First-principles data

SrAl2H2 [P-3m1] was studied in r2SCAN, where its magnetic moment equals 0.0 Bohr magnetons per atom.

SnCsIO6 [Imma] was studied in r2SCAN, where its shear modulus equals 67 GPa and its Young modulus equals 165 GPa.

orthorhombic BaSi2 [Pnma] was studied in r2SCAN, where its V/N equals 29 Å3/atom. Experiment gives it a volume of 29.03 Å³/atom (diffraction).

Within r2SCAN+rVV10, AlTlSiTe4 [I222] is found to have a calculated band-gap energy of 1.4 eV.

Within r2SCAN, GdAu [Pnma] is found to have a shear modulus of 26 GPa and a Young modulus of 70 GPa.

KGaSn2S6 [P1] was studied in r2SCAN, where its V/N equals 27 Å3/atom.

Within r2SCAN, ordered NaAsSe1.5S0.5 [P1] is found to have a V/N of 26 Å3/atom.

Pb2BaI6 [R-3] was studied in vdW-DF-cx, where its D_calc equals 5.44 g/cm^3.

InAgEu [Imm2] was studied in r2SCAN, where its V/N equals 26 Å3/atom.

Within r2SCAN+D4, As4OS3·H2O [P1] is found to have a D_calc of 3.26 g/cm^3 and an energy relative to competing phases of 45 meV atom⁻¹.

Ag2KClO4F4 [C2] was studied in the learned potential PET-MAD, at its own relaxed structure and not DFT's, where its MLIP-relaxed volume equals 15.99 Å3/atom, its formation energy from a machine learning potential at its own optimized geometries equals -0.968 eV atom⁻¹ and its formation energy with respect to competing phases, with relaxations and energies from the same ML interatomic potential equals 131 meV atom⁻¹.

Pt5LaAs [R-3m] was studied in r2SCAN, where its D_calc equals 15.63 g/cm^3, its energy relative to competing phases equals 118 meV atom⁻¹, its cohesive energy per atom equals 5.74 eV atom⁻¹ and its density of states at the Fermi level equals 0.34 per eV per atom.

Within HSE06, elpasolite BiKCs2F6 is found to have a formation enthalpy of -2.7 eV atom⁻¹.

Within r2SCAN+rVV10, Mn5Sb3O16 [P-1] is found to have a D_calc of 5.88 g/cm^3, an energy relative to competing phases of 26 meV atom⁻¹, a cohesive energy per atom of 4.85 eV atom⁻¹ and a density of states at the Fermi level of 0.16 per eV per atom.

Within r2SCAN+D4, GeBr2Cl [C2/m] is found to have a magnetic moment of 0.0 Bohr magnetons per atom.

Ta2Si3Te [P4/nmm] was studied in r2SCAN+rVV10, where its magnetic moment equals 0.0 Bohr magnetons per atom.